Computed values

formula & space group & system & theory & remark & result & lab value \\
\hline
ZrFe4Au & F-43m, no. 216 & biaxially strained by -1.5% in the (001) plane, cell otherwise fixed & r2SCAN+rVV10 & - & D(E) averaged from about 0.2 eV below to about 0.2 eV above E_F 0.411 states/eV per atom; spin polarisation near the Fermi level -16.12 %; largest on-site spin moment 2.606 μB & - \\
Mo3Ru2Ni & P-6m2, no. 187 & - & HSEsol & without LO-TO splitting & highest-frequency Γ mode without LO–TO splitting 259 1/cm & - \\
ThSe2Cl2 & C2/m & +1.5% biaxial strain in the (001) plane & MACE-MPA-0+D3(BJ) (machine-learned potential) & - & wavenumber of the lowest-lying optical phonon at the Brillouin zone centre (negative if imaginary) 49.28 1/cm & - \\
ZnGaAlS4 & I-4, no. 82 & - & HSE & - & calculated electronic band gap 4.1 eV & - \\
Ga2Al3P4As & Imm2, no. 44 & ε_biax = -1.2% in the (010) plane & SevenNet-0 (machine-learned potential) & - & energy difference ΔE with respect to the unstrained lattice 2.554 meV/atom; ⟨σ_∥⟩ (tension positive) -1.613 GPa & - \\
Y2ScPt6Pd3 & C2/m, no. 12 & ε_biax = +0.75% in the (010) plane & SOGGA11 & - & D(E) averaged from about 0.4 eV below to about 0.4 eV above E_F 0.703 states/eV per atom; energy difference ΔE with respect to the unstrained lattice 1.474 meV/atom; ⟨σ_∥⟩ (tension positive) 2.086 GPa & - \\
Hf3S4Se2 & P31m & - & r2SCAN+D3(BJ) & - & hole effective mass (harmonic mean over directions) 0.738 m₀ & - \\
Si3As4 & P6_3/m, no. 176 & - & r²SCAN & without LO-TO splitting & highest-frequency Γ mode without LO–TO splitting 420 1/cm & - \\
Fe2BiSbO8 & Immm, no. 71 & - & r2SCAN+rVV10 & not the ground state; doubtful: the cell and its end members may not have kept one structure & alloy formation enthalpy from the Cmmm parent compounds FeBiO4 and FeSbO4 4.188 meV/atom & - \\
CoCuAu8 & Cmmm, no. 65 & - & GGA-PBEsol & not the ground state; without LO-TO splitting & highest-frequency Γ mode without LO–TO splitting 209 1/cm & - \\
hexagonal MoP & - & ε_biax = -1% in the (11-20) plane & PET-OMat-S (machine-learned potential) & without LO-TO splitting & highest-frequency Γ mode without LO–TO splitting 412 1/cm & unstrained MoP (P-6m2): highest zone-centre phonon 409 cm⁻¹ (single crystal, Raman at room temperature) \\
Cs2PbZn2O4 & C2/m & - & MACE-MPA-0+D3(BJ) (machine-learned potential) & - & wavenumber of the lowest-lying optical phonon at the Brillouin zone centre (negative if imaginary) -38.29 1/cm & - \\
CdZrAg & P6_3/mmc, no. 194 & - & GGA-PBEsol & - & single-crystal elastic constant C33 198.6 GPa; single-crystal elastic constant C44 20.47 GPa; isotropically averaged Drude plasma energy 4.315 eV; Drude ħω_p (ab-plane component) 2.344 eV; unscreened plasma frequency along c 6.698 eV; direction-averaged ρλ 15.35 10⁻¹⁶ Ω m² & - \\
Ca2AlTaO6 & Fm-3m, no. 225 & with the lattice vectors of Sr2AlTaO6 & GAM & - & wavenumber of the lowest-lying optical phonon at the Brillouin zone centre (negative if imaginary) -174.9 1/cm & - \\
Pt3Se4Te2 & P-3m1, no. 164 & - & r2SCAN+rVV10 & - & wavenumber of the lowest-lying optical phonon at the Brillouin zone centre (negative if imaginary) 21.81 1/cm & - \\
8H-SiC & P63mc & - & HSE & - & calculated E_g^dir 3.853 eV & SiC (cubic, F-43m): smallest direct gap 6.0 eV (300 K) \\
SnCd3S2Se2 & R3m, no. 160 & - & HSE & - & formation enthalpy -0.6 eV per atom & - \\
GaAl2BAs4 & Pmm2, no. 25 & - & HSE & - & calculated electronic band gap 1.4 eV & - \\
MgCa3O4 & P-43m & on the lattice of MgCd3O4 & HSE & - & calculated electronic band gap 4.6 eV & - \\
NiSi2 & Fm-3m & +1.5% biaxial strain in the (110) plane & MACE-MPA-0 (machine-learned potential) & - & energy difference ΔE with respect to the unstrained lattice 3.912 meV/atom; ⟨σ_∥⟩ (tension positive) 3.011 GPa & - \\
Au2CdHfSe2Te2 & Fmm2, no. 42 & - & rev-vdW-DF2 & doubtful: it includes the strain energy of another functional's geometry & formation enthalpy -0.3 eV per atom & - \\
Zr3Ag3Cu2 & P-62m, no. 189 & - & GGA-PBEsol & without LO-TO splitting & highest-frequency Γ mode without LO–TO splitting 210 1/cm & - \\
As2GaN3 & P3m1 & - & r²SCAN & doubtful: two programs disagree under PBEsol & cell parameter along the c axis 12.09 Å & - \\
HfPd & Cmcm & - & r2SCAN-L & doubtful: it includes the strain energy of another functional's geometry & formation enthalpy -0.6 eV per atom & formation enthalpy -134.8 kJ/mol (high-temperature mixing calorimetry at 1400 K) \\
CsYTe2 & P-3m1, no. 164 & - & SCAN+rVV10 & - & m_e* 0.48 m₀ & - \\
Ba2ZrSnO6 & Fm-3m, no. 225 & at 1.5 gigapascals & GGA-PBEsol & - & static k value 27 & - \\
SrCaPtCu & F-43m, no. 216 & - & HSE & without LO-TO splitting & highest-frequency Γ mode without LO–TO splitting 178 1/cm & - \\
Ag2Ga2GeO6 & C2/m, no. 12 & at 9 gigapascals & DFT-LDA & - & V/N 11 Å³ per atom & - \\
LuGeS & P4/nmm, no. 129 & - & optB88-vdW & - & formation enthalpy -1.4 eV per atom & - \\
Hf2Zr2CN3 & P4/mmm & on the lattice of Hf2Nb2CN3 & HSE & - & calculated electronic band gap 0.0 eV & - \\
MgBeSi2As4 & I-4, no. 82 & - & GGA-PBEsol & - & bulk modulus 71 GPa & - \\
Al2Se5 & I4/m, no. 87 & +2% [100] uniaxial strain & GGA-PBEsol & - & V/N 24 Å³ per atom & - \\